HSEsol predicts that Cs2MoI3Br3 (P-3m1) (+1% biaxial strain in the (0001) plane) has a maximum local spin moment of 1.786 Bohr magnetons.
As measured, NpAl3 (Pm-3m) has an ordered moment of 1.3 μB (polycrystal, for Np, neutron diffraction and 237Np Mössbauer spectroscopy). PBEsol+SOC gives NpAl3 (Pm-3m) a maximum local spin moment of 3.374 Bohr magnetons and a max. abs. orbital moment on a single atom of 2.484 Bohr magnetons.
When MnTe (P63/mmc) is measured, the ordered moment is 4.62 μB (for Mn, at 2 K, by neutron diffraction, on a single crystal). HSE06 predicts that zinc-blende MnTe has a maximum local spin moment of 4.529 Bohr magnetons.
LDA gives SrCuCl4 (I4/mcm) a maximum local spin moment of 0.001 Bohr magnetons.
HSE06 gives Cs2PuO2Cl4 (C2/m) a maximum local spin moment of 2.289 Bohr magnetons.
r²SCAN+rVV10 predicts that KNiAu3C6N6 (P312) has a maximum local spin moment of 1.674 Bohr magnetons.
PBEsol+U predicts that BaCuNiF6 (C2) has a maximum local spin moment of 1.774 Bohr magnetons.
PBEsol predicts that Li3Dy (Fm-3m) (on the lattice of Mg3Dy) has a maximum local spin moment of 4.552 Bohr magnetons.
PBEsol predicts that MnPdPtO6 (P-31c) (spins alternating (0001) planes) has a maximum local spin moment of 2.719 Bohr magnetons.
r²SCAN gives V3Se4 (P-1) (-0.75% uniaxial strain along [001]) (remark: doubtful: it relaxed to a cell whose proportions differ from the given one's by over 8%) a maximum local spin moment of 2.368 Bohr magnetons, a ΔE vs. the undeformed cell of 0.505 meV/atom and an applied uniaxial stress (σ > 0 for tension) of -0.981 GPa.
HSE06+D3(BJ) gives C32H22CuN8O4S4 (P1) a maximum local spin moment of 0.447 Bohr magnetons.
HSE06 gives Cu2CrSiSe4 (Pmn21) (+3.6% biaxial strain in the (100) plane) a maximum local spin moment of 3.698 Bohr magnetons.
HSE06 gives MoPF6 (R-3) a maximum local spin moment of 2.628 Bohr magnetons and a median energy of optical transitions of 9.727 eV.
PBEsol predicts that TiAg (Pm-3m) (on the lattice of TiRu) has a maximum local spin moment of 0.524 Bohr magnetons.
HSE06 gives CrPt3Se8 (C2/m) a maximum local spin moment of 3.073 Bohr magnetons.
LDA gives Cu2MnSiS3Se (Cm) a maximum local spin moment of 4.105 Bohr magnetons.